WHfO4 (space group Cmmm) by PET-OMAD-S (machine-learned potential) => lowest optical phonon frequency at Γ (imaginary shown as negative) -62.37 cm^-1
fcc palladium monohydride, under biaxial strain of +1.6% in the (001) plane by DFT (r2SCAN) => density of electronic states g(E) within roughly 0.2 eV on either side of the Fermi level 0.230 states/eV per atom, avg. Fermi velocity v_F 7.888 10⁵ m/s, E(ε) − E(0) 1.135 meV per atom, mean biaxial stress (tension positive) 1.246 GPa
Ti3AlGe2 (space group P63/mmc) by DFT-PBE => volumetric mass density 4.843 g/cm^3, mean nearest-neighbor separation 2.585 Å, cell length a 3.544 Å, unit cell dimension c 19.91 Å, average of the 6 shortest interatomic distances from the Ge site 2.556 Å
WMoS3Se (space group Cm) by DFT-PBE (remark: doubtful) => electron effective mass m* 0.59 mₑ
HfTaSe4, atomically thin sheet, isotropic in-plane strain of -1% by DFT-PBE => mean nearest-neighbor separation 2.624 Å, thickness between the outermost atoms 3.293 Å, smallest first-neighbour distance of selenium 2.613 Å, first-shell Se bond distance (max.) 2.667 Å
PdNi3 (space group P4/mmm) by PET-OMat-S (machine-learned potential) => heat of formation 0.03 eV atom⁻¹
LaScAl2O6 (space group R32) by DFT-PBE => electron effective mass m* 2.12 mₑ
wurtzite indium(III) phosphide by Vashishta (force field) => mean atomic volume 25.8 Å^3/atom; vs expt.: InP (F-43m): volume = 25.41 Å³/atom (diffraction)